Computed values

Task: estimate the HSE06 result for ZnTlPO$_4$ [P2$_1$].
Answer: calculated smallest direct band-gap energy E$_g$,dir 5.19 eV, calculated band gap with SOC 4.91 eV, density 5.56 g cm⁻³ and energy above the lowest-energy combination of other phases -20 meV/atom

Q: What does HSE06 give for chalcopyrite ZnSiAs$_2$ [I$\bar{4}$2d]?
A: The calculated smallest direct band-gap energy E$_g$,dir is 1.75 eV and the calculated band gap with SOC is 1.67 eV.
When ZnSiAs2 (I-42d) is measured, the smallest direct gap is 2.13 eV (chalcopyrite, 300 K, A transition, pseudodirect material) and the band gap is 1.7 eV (chalcopyrite, 298 K).

Q: What does HSE06 give for RbBa4Sb3O [I4/mcm]?
A: The calculated smallest direct band-gap energy E$_g$,dir is 1.66 eV.

Task: estimate the HSE06+D3 result for InZn$_2$NaTe$_4$ [I$\bar{4}$2m].
Answer: calculated smallest direct band-gap energy E$_g$,dir 2.07 eV, calculated band gap with SOC 1.76 eV, density 5.15 g cm⁻³ and energy above the lowest-energy combination of other phases 75 meV/atom

Q: What does HSE06 give for Be$_2$MgTe$_3$ [Cc]?
A: The calculated smallest direct band-gap energy E$_g$,dir is 3.10 eV and the calculated band gap with SOC is 2.47 eV.

Q: What does HSE06 give for ScB$_3$O$_6$ [C2]?
A: The calculated smallest direct band-gap energy E$_g$,dir is 6.51 eV.

Q: What does r²SCANh give for WNbLiO$_6$ [P$\bar{4}$2$_1$m]?
A: The calculated smallest direct band-gap energy E$_g$,dir is 3.78 eV, the calculated band gap with SOC is 3.70 eV, the density is 6.25 g cm⁻³ and the energy above the lowest-energy combination of other phases is 4 meV/atom.

Task: estimate the HSE06 result for perovskite ScGdO$_3$.
Answer: calculated smallest direct band-gap energy E$_g$,dir 6.18 eV and calculated band gap with SOC 6.16 eV

Task: estimate the SCAN result for zircon-type HfSiO$_4$.
Answer: calculated smallest direct band-gap energy E$_g$,dir 6.22 eV

Task: estimate the r2SCAN result for ZnBe2S3 [Fdd2].
Answer: calculated smallest direct band-gap energy E$_g$,dir 3.57 eV

Q: What does r²SCAN+U give for Cr$_2$MnO$_4$ [Fd$\bar{3}$m]?
A: The calculated smallest direct band-gap energy E$_g$,dir is 2.93 eV.
As measured, it has a band gap of 2.5 eV (single crystal, 10 K, optical conductivity onset from reflectivity).

Q: What does HSE06 give for ZnPSeS$_2$ [C2/m]?
A: The calculated smallest direct band-gap energy E$_g$,dir is 3.10 eV.

Q: What does HSE06 give for YN [F-43m]?
A: The calculated smallest direct band-gap energy E$_g$,dir is 3.25 eV and the calculated band gap with SOC is 3.01 eV.
As measured, YN (Fm-3m) has a smallest direct gap of 1.45 eV (powder, optical absorption edge) and a band gap of 1.5 eV.

Task: estimate the r2SCAN result for PbNa$_4$O$_4$ [P$\bar{1}$].
Answer: calculated smallest direct band-gap energy E$_g$,dir 1.81 eV

Task: estimate the HSE06 result for InMg$_2$AgS$_4$ [Pmn2$_1$].
Answer: calculated smallest direct band-gap energy E$_g$,dir 2.90 eV and calculated band gap with SOC 2.89 eV

Task: estimate the HSE06 result for orthorhombic Sr$_2$Si [Pnma].
Answer: calculated smallest direct band-gap energy E$_g$,dir 0.82 eV